DFT results

- Al6As3GaP4 in R3m: SevenNet-l3i5 (machine-learned potential) (remark: without LO-TO splitting) ω_max(Γ) 420 cm⁻¹
- L21 AlNi2Ta: DFT-HSE06 (remark: without LO-TO splitting) ω_max(Γ) 302 cm⁻¹
- 2H-S2W, at 6 gigapascals: rev-vdW-DF2 (remark: without LO-TO splitting) ω_max(Γ) 448 cm⁻¹; vs experimental value: S2W (P63/mmc): highest zone-centre phonon = 438 cm⁻¹ (at 300 K, by infrared reflectance, on a pressed pellet)
- BaCaSr2Te4 in P2/m, +0.5% (100) biaxial strain: DFT-r2SCAN (remark: without LO-TO splitting) ω_max(Γ) 165 cm⁻¹
- Au2MoPt2 in P-3m1, +1% strain applied along the [1-100] axis: DFT-r2SCAN (remark: without LO-TO splitting) ω_max(Γ) 233 cm⁻¹
- AgGeSn in F-43m: PET-OMAD-S (machine-learned potential) (remark: without LO-TO splitting) ω_max(Γ) 134 cm⁻¹
- In2Te5 in C2/m, +1.5% strain applied along the [010] axis: HSE06+D3(BJ) (remark: without LO-TO splitting) ω_max(Γ) 210 cm⁻¹
- GeMgO3 ilmenite: DFT-PBEsol (remark: without LO-TO splitting) ω_max(Γ) 686 cm⁻¹; vs experimental value: highest zone-centre phonon = 722 cm⁻¹ (powder, Raman and infrared spectroscopy)
- Cl3P in P6_3: r2SCAN+D3(BJ) (remark: without LO-TO splitting) ω_max(Γ) 499 cm⁻¹
- GeO4Pb in P-42_1m: DFT-r2SCAN (remark: without LO-TO splitting) ω_max(Γ) 752 cm⁻¹
- Mg3ScAg4 in P4/mmm: DFT-HSE06 (remark: without LO-TO splitting) ω_max(Γ) 239 cm⁻¹
- Co2IrSi3 in P4/mmm: MACE-MPA-0 (machine-learned potential) (remark: without LO-TO splitting) ω_max(Γ) 390 cm⁻¹
- W4Pd in Fmmm: DFT-r2SCAN (remark: without LO-TO splitting) ω_max(Γ) 217 cm⁻¹
- BrCl2Cs2Cu2I in Amm2, +4.5% strain applied along the [001] axis: DFT-PBEsol (remark: without LO-TO splitting) ω_max(Γ) 252 cm⁻¹
- Hf2N3Y in P-3m1: DFT-r2SCAN (remark: without LO-TO splitting) ω_max(Γ) 528 cm⁻¹
- Au2N2C2SO in Pm, +3% biaxial strain in the (001) plane, other dimensions held: HSE06+D3 (remark: without LO-TO splitting) ω_max(Γ) 2320 cm⁻¹
- FeNi10Pt in C2/m, uniaxial strain ∥ [010]: -2.4%, transverse dimensions constant: EAM (force field) (remark: without LO-TO splitting) ω_max(Γ) 332 cm⁻¹
- BeHg3Se2Te2 in Pmm2: DFT-PBEsol (remark: without LO-TO splitting) ω_max(Γ) 425 cm⁻¹
- AgAuMgZr in F-43m: WC (remark: without LO-TO splitting) ω_max(Γ) 254 cm⁻¹
- Mg4SSe2Te in P-4m2: DFT-PBEsol (remark: without LO-TO splitting) ω_max(Γ) 334 cm⁻¹
- At3CaNa in P6_3/mmc, at 2 gigapascals: DFT-PBEsol (remark: without LO-TO splitting) ω_max(Γ) 265 cm⁻¹
- Ge4S7Te in R3m: DFT-r2SCAN (remark: without LO-TO splitting) ω_max(Γ) 341 cm⁻¹
- BiGa2SbSe4Te2 in Cm: rVV10 (remark: without LO-TO splitting) ω_max(Γ) 193 cm⁻¹
- Hf5Ta in P-62m: PET-OMat-S (machine-learned potential) (remark: without LO-TO splitting) ω_max(Γ) 141 cm⁻¹